DFT results

| Formula | Symmetry | Case | Functional | Remark | Result | measured |
|---|---|---|---|---|---|---|
| ordered In₀.₂₅Al₀.₇₅As₀.₂₅Sb₀.₇₅ | P3m1 | on the lattice of InGa3AsSb3 | HSE12 | - | calculated smallest direct gap 0.508 eV | - |
| chalcostibite CuSbS2 | Pnma | +3% uniaxial strain along [100] | DFT (LDA) | - | calculated smallest direct gap 0.644 eV | unstrained CuSbS2 (Pnma): smallest direct gap 1.6 eV (300 K, optical absorption) |
| 3R beta-CuCNS | - | +2% uniaxial strain along [11-20] | BLYP | - | calculated smallest direct gap 2.785 eV | CuCNS (rhombohedral beta-CuCNS, R3m): smallest direct gap 3.84 eV (film, UV-vis absorption) |
| AlP | P4₂/mnm | - | DFT-HSE06 | - | calculated smallest direct gap 2.595 eV | AlP (F-43m): smallest direct gap 3.62 eV |
| TlHfS₂Cl | P2₁/m | +1.5% uniaxial strain along [010] | evGW@r2SCAN | - | calculated smallest direct gap 3.058 eV | - |
| ordered In₀.₅Al₀.₅P₀.₅As₀.₅ | Pmm2 | +1.5% uniaxial strain along [001], other dimensions held | DFT-HSE06 | - | calculated smallest direct gap 1.549 eV; ΔE vs. the undeformed cell 1.780 meV/atom; applied uniaxial stress (σ > 0 for tension) 1.565 GPa | - |
| CdI2-type SiS₂ | - | at 4.5 GPa | DD-RSH-CAM | - | calculated smallest direct gap 2.987 eV | - |
| Ba₂Lu₂O₅ | P4/mmm | at 4 GPa | DFT-HSE06 | - | calculated smallest direct gap 3.510 eV | - |
| CaZn₅S₄Te₂ | P3m1 | - | HSE12s | - | calculated smallest direct gap 1.048 eV | - |
| Na₃AuTe₂ | R3̄c | - | DD-r2SCANH | - | calculated smallest direct gap 3.722 eV | - |
| AgZn2BO4 | I-42m | - | WC | - | calculated smallest direct gap 1.393 eV | - |
| Ge3Si7 | I-4m2 | - | B3PW91 | - | calculated smallest direct gap 1.479 eV | - |
| ordered InTa₀.₅Nb₀.₅O₄ | P2 | -1.5% biaxial strain in the (010) plane | vdW-DF2 | - | calculated smallest direct gap 3.547 eV | - |
| Rb2NaInF6 | I4/m | - | revPBE0 | doubtful | calculated smallest direct gap 8.460 eV | - |
| ordered Cd₀.₂Hg₀.₄Zn₀.₄Se | R3m | - | HISS+SOC | - | calculated smallest direct gap 1.083 eV; hole effective mass (harmonic mean over directions) 0.200 m0 | - |
| Cs₃ClBr₂ | P3̄m1 | - | DFT-HSE06 | - | calculated smallest direct gap 5.535 eV | - |
| CdAl₂SeTe₃ | P1 | +1.5% uniaxial strain along [010] | DD-RSH-CAM | - | calculated smallest direct gap 2.712 eV | - |
| CaIn₂TiO₆ | R3 | at 3 GPa | DFT-PBEsol | - | calculated smallest direct gap 2.872 eV | - |
| SrBiAsO₆ | P312 | -2.4% biaxial strain in the (0001) plane | rMGGAC | - | calculated smallest direct gap 3.339 eV | - |
| MgLa2GeO6 | R-3 | +3% uniaxial strain along [11-20], other dimensions held | DFT-HSE06 | - | calculated smallest direct gap 6.052 eV; ΔE vs. the undeformed cell 9.144 meV/atom; applied uniaxial stress (σ > 0 for tension) 8.117 GPa | - |
| ordered In₀.₇₅Ga₀.₂₅P₀.₇₅As₀.₂₅ | Amm2 | +3% biaxial strain in the (001) plane | evGW0@r2SCAN | - | calculated smallest direct gap 0.948 eV | - |
| half-Heusler HfPtGe | F4̄3m | - | DFT-HSE06 | - | calculated smallest direct gap 2.075 eV | - |
| AgCu₂AsTe₄ | I4̄2m | - | HISS | doubtful | calculated smallest direct gap 0.708 eV | - |
| Rb4TeSe | P4/mmm | - | DFT-HSE06 | - | calculated smallest direct gap 2.618 eV | - |
| ordered CaS₀.₅Se₀.₅ | P4/mmm | -0.75% biaxial strain in the (001) plane | r2SCAN0 | - | calculated smallest direct gap 4.173 eV | - |
| AgPN2 | I-42d | at 16 GPa | BLYP | - | calculated smallest direct gap 2.916 eV | - |
| ordered Ga₀.₄Al₀.₆P | C2 | on the lattice of Ga2Al3As5 | rSCAN | - | calculated smallest direct gap 2.225 eV | - |
| CaCu₂SiSe₄ | I4̄2m | on the lattice of CaCu2SiS4 | evGW0@r2SCAN | doubtful: the k-mesh, or the interpolation on it, may be too coarse | calculated smallest direct gap 2.028 eV | - |
| Cd2Hg2SeTe3 | P3m1 | - | DFT-HSE06 | - | calculated smallest direct gap 0.259 eV | - |
| CdHgZn₄Te₆ | P3m1 | - | DFT-PBEsol | - | calculated smallest direct gap 0.376 eV | - |
| B3N2P | I-4m2 | at 20 GPa | DFT (LDA) | - | calculated smallest direct gap 1.537 eV | - |
| ordered Zr₀.₅Ti₀.₂₅Hf₀.₂₅O₂ | C222 | on the lattice of Zr2TiGeO8 | HLE17 | - | calculated smallest direct gap 3.168 eV | - |